First-principles data

| Compound | Symmetry | System | Functional | Remark | Result | experiment |
|---|---|---|---|---|---|---|
| Li₄Ni₃W₂O₁₁ | P1, No. 1 | - | r²SCAN+U | - | volume 9.8 Å³/atom | - |
| CoOsF6 | R-3 | - | r²SCAN+U | - | density 5.94 g/cm³ | - |
| CsP | P2₁2₁2₁, No. 19 | - | r²SCAN+rVV10 | - | energy of formation -0.57 eV/atom | - |
| β′-NdMg₇ | Pmmn, No. 59 | - | DFT-PBE | - | volume 24.6 Å³/atom | - |
| Co3MnO4 | Pmn21 | element: Co | PBEsol+U+V | - | mean U by linear response 7.14 eV; mean V to the ligands by linear response 1.01 eV; d share of the valence-band top by PBEsol+U+V 33 % | - |
| RuOF₃ | Cc, No. 9 | - | DFT-HSE06 | - | computed band gap 2.31 eV | - |
| Li4MgNiSn2 | Pmm2 | - | DFT-r2SCAN | - | bulk modulus 47 GPa | - |
| NbOsSb | F4̄3m, No. 216 | - | DFT-PBE | - | volume 20.1 Å³/atom | - |
| Ni₃BeB₂ | C2/m, No. 12 | - | DFT-PBE | - | volume 8.6 Å³/atom | - |
| ordered Mg₀.₅Cd₀.₅I₂ | R3̄m, No. 166 | - | DFT-HSE06 | - | computed least direct gap 3.59 eV | - |
| ZrCu₂BeAl₂ | Cmmm, No. 65 | - | DFT-r2SCAN | - | energy of formation -0.36 eV/atom | - |
| ZrTi2Zn2 | I4/mmm | - | DFT-r2SCAN | - | net moment 0.00 μB/atom | - |
| ThGeS | I4/mmm, No. 139 | - | DFT-r2SCAN | - | density 8.28 g/cm³; energy above competing phases -99 meV/atom; cohesive energy 5.84 eV/atom; states at Fermi level 0.21 per eV per atom | ThGeS (tetragonal, P4/nmm): density = 8.4 g/cm³ (powder, X-ray density) |
| MgMn₄BeAs₄ | P222, No. 16 | - | DFT-r2SCAN | - | net moment 0.00 μB/atom | - |
| YIrGe | Pnma, No. 62 | - | DFT-r2SCAN | - | density 10.49 g/cm³; energy above competing phases -34 meV/atom; cohesive energy 6.06 eV/atom; states at Fermi level 0.32 per eV per atom | - |
| Ta₇Co₄B₇Te₂ | Cm, No. 8 | - | r²SCAN+rVV10 | the magnetic order is undecided | largest atomic moment 0.33 μB | - |
| Li₃InCl₆ | C2/m, No. 12 | - | r²SCAN+rVV10 | - | volume 20.2 Å³/atom | - |
| TlCu(CN)2 | Immm | - | DFT-r2SCAN | - | volume 20.5 Å³/atom | - |
| Cs₃(N₃)Te | Cm, No. 8 | - | an optimally tuned hybrid (PBE-based) | - | tuned share of exact exchange at short range 38.2 %; spread of the Wannier function that it's tuned on 3.82 Å² | - |
| SiO₂ | I4/mcm, No. 140 | - | r²SCAN0 | - | net moment 0.00 μB/atom | - |
| H₂O | I4₁/amd, No. 141 | - | r²SCAN+rVV10 | - | density 1.64 g/cm³; energy above competing phases -344 meV/atom; cohesive energy 3.57 eV/atom | density = 1.5 g/cm³ (ice VIII, 110 K); H2O (hexagonal, P63/mmc): cohesive energy = 3.3365 eV per atom (0 K) |
| Lu₃YTeSe₅ | Cm, No. 8 | - | optB86b-vdW | - | density 7.42 g/cm³; energy above competing phases 33 meV/atom | - |
| beta-Ga₂Se₃ | Cc, No. 9 | - | r²SCAN+rVV10 | - | bulk modulus 38 GPa | bulk modulus = 51 GPa (powder, high-pressure X-ray diffraction) |
| CsCoH8 | I-4m2 | - | DFT-r2SCAN | - | energy of formation -0.05 eV/atom | - |
| Cs4VP2F2 | I4/mmm | - | DFT-r2SCAN | - | volume 36.2 Å³/atom | - |
| Mn₃BiSb₂ | Cmcm, No. 63 | - | DFT-r2SCAN | - | density 7.60 g/cm³; energy above competing phases 0 meV/atom; cohesive energy 3.01 eV/atom; states at Fermi level 0.42 per eV per atom | - |
| SrCaSiO4 | P21/c | - | DFT-r2SCAN | - | energy of formation -3.30 eV/atom | - |
| CaLa₂FeO₆ | C2/m, No. 12 | - | r²SCAN+U | - | computed band gap 1.02 eV | - |
| lanthanum orthoferrite (LaFeO₃) | - | - | r²SCAN+U | - | density 6.60 g/cm³; energy above competing phases -81 meV/atom | density = 6.656 g/cm³ (orthorhombic perovskite, Pbnm setting, X-ray density) |
| CsRb₂P | Fm3̄m, No. 225 | - | DFT-HSE06 | - | computed least direct gap 1.95 eV | - |
| NdTeI | R3̄m, No. 166 | - | DFT-PBE | 4f levels left out | computed least direct gap 2.04 eV | - |
| Sc₂Fe₃Rh | R3̄m, No. 166 | - | DFT-r2SCAN | - | net moment 1.10 μB/atom | - |